First-principles data

- CuAl2-type CrSb2(101) slab [I4/mcm, #140], 8.6 Å thick: DFT (PBE) surface energy per unit area 0.60 J m⁻²
- Al4As3F3 [Cm, #8]: DFT (PBE) average electron effective mass 0.20 m₀
- In2GaAl5N8 [P3m1]: HSE06@PBE theoretical largest gap near E_F 2.009 eV, theoretical E_gap (HOMO-LUMO) 2.009 eV
- Na2PS3(110) slab [C2/m, #12], 16.7 Å thick: DFT (PBE) theoretical direct gap E_g,dir 3.095 eV
- PbSe [Cmcm, #63], two-dimensional (2D) nanosheet, 4L: GLLB-SC (remark: doubtful) orientationally averaged effective hole mass (harmonic average) 0.178 m₀
- Rh, (311)-oriented slab, about 11 Å thick, with cobalt in place of the outermost rhodium: r2SCAN meta-GGA magnetization M 0.64 μB/atom
- α-NaFeO2-type BiKS2, neutral bismuth antisite on the sulfur site (BiS), supercell of 28 atoms: r²SCAN+rVV10 theoretical largest gap near E_F 1.155 eV, theoretical E_gap (HOMO-LUMO) 0.000 eV [measured: undoped BiKS2 (R-3m): band gap = 1.55 eV (powder, diffuse reflectance)]
- AlGaIn2N4 [P3m1, #156], neutral aluminum vacancy (VAl), supercell of 32 atoms: r2SCAN meta-GGA net spin magnetic moment per cell 3 μB, largest atomic spin magnetic moment 0.635 μB
- CsCl-type CoTi(110) slab, 6.3 Å thick: DFT (PBE) magnetization M 0.04 μB/atom
- chalcopyrite BeSnAs2 [I-42d], Al substituting for Sn, 1 in 8: PET-OMat-S (machine-learned potential) ΔE_sub -0.43 eV
- AuKS(100) slab [Cmcm, #63], 9.4 Å thick: r2SCAN meta-GGA surface energy per unit area 0.23 J m⁻²
- Cd4TeSe2S [P-42m]: Stillinger-Weber (force field) mean atomic volume 28.4 Å³ per atom
- AlGa2In2P5(11-20) slab [R3m, #160], 6.0 Å thick: r2SCAN meta-GGA ionization energy 5.60 eV
- Ge5Si3 [P1], In substituting for Si (site 3 of 3), 1 in 12: DFT (PBEsol) theoretical largest gap near E_F 0.232 eV, theoretical E_gap (HOMO-LUMO) 0.000 eV
- rock-salt ZrN, oxygen on the nitrogen site (ON), substitution level 1/16: DFT (PBEsol) a 4.553 angstrom, ⟨d_NN⟩ (dopant site, 6-fold coordination) 2.360 angstrom, per-atom volume change ΔV/V_0 0.122 %
- Al2PAs(11-20) slab [P3m1, #156], 3.9 Å thick: DFT (PBEsol) average distance from each atom to its closest neighbor 2.330 angstrom, film thickness (nucleus to nucleus) 2.546 angstrom, minimum interatomic distance 2.301 angstrom
- AlBAs2 [R3m], (11-20) surface, 9.3 Å film: r2SCAN meta-GGA ionization energy 5.15 eV
- Ga4PAs3 [I-42m, #121], neutral phosphorus vacancy (VP), supercell of 32 atoms: DFT (PBE) average outward breathing displacement of the defect's nearest neighbours -0.117 angstrom, greatest distance moved by any host atom 0.449 angstrom
- CdHgS2 [Cm], Bi substituting for Cd (site 2 of 2), 25% Bi: DFT (PBEsol) a 15.79 angstrom, cell length b 4.220 angstrom, unit-cell parameter c 7.135 angstrom, ⟨d_NN⟩ (dopant site, 4-fold coordination) 2.742 angstrom, per-atom volume change ΔV/V_0 2.177 %
- Sn2CGe [R3m, #160], neutral tin vacancy (VSn) (3-fold site), supercell of 28 atoms: DFT (PBE) D(E) averaged from about 0.4 eV below to about 0.4 eV above E_F 0.286 states/eV per atom
- tetradymite-type Sb2SeTe2: PBE+D3(BJ) mean atomic volume 29.7 Å³ per atom [measured: volume = 30.32 Å³/atom (302 K, diffraction)]
- SiGe(100) slab [Pmma, #51], 7.9 Å film with H-terminated surfaces: revPBE ionization energy 4.57 eV
- Mn2Fe3 [C2/m]: DFT (PBEsol) magnetization M 1.60 μB/atom
- theta-TaN [P-6m2, #187]: revPBE D(E) averaged from about 0.2 eV below to about 0.2 eV above E_F 0.033 states/eV per atom
- Co2GeSi [P2_1, #4]: DFT (PBEsol) theoretical E_gap (HOMO-LUMO) 0.000 eV
- rutile CrO2 [P4_2/mnm, #136]: DFT (PBE) D(E) averaged from about 0.2 eV below to about 0.2 eV above E_F 0.240 states/eV per atom, near-E_F spin polarization 100 %, largest atomic spin magnetic moment 2.108 μB
- Sn3SiC4 [P3m1, #156]: SCAN D(E) averaged from about 0.4 eV below to about 0.4 eV above E_F 0.200 states/eV per atom
- AlGaNP(11-20) slab [P3m1, #156], 7.0 Å thick: HSE06 hybrid DFT E_vac − E_CBM 3.82 eV
- CoVSi(010) slab [Pnma, #62], 7.1 Å thick: DFT (PBE) surface energy per unit area 2.98 J m⁻²
- InGaO3 [Cm], Si substituting for In (6-fold site), 1 in 6: r2SCAN meta-GGA (remark: doubtful: it includes the strain energy of another functional's geometry) ΔE_sub -1.55 eV
- KCsO(110) slab [F-43m, #216], 11.7 Å thick: DFT-LDA average distance from each atom to its closest neighbor 2.620 angstrom, film thickness (nucleus to nucleus) 9.973 angstrom, minimum interatomic distance 2.545 angstrom
- Sn2GeSeTe2(11-20) slab [P3m1, #156], 6.5 Å thick: HSE06@PBE theoretical bandgap energy 0.90 eV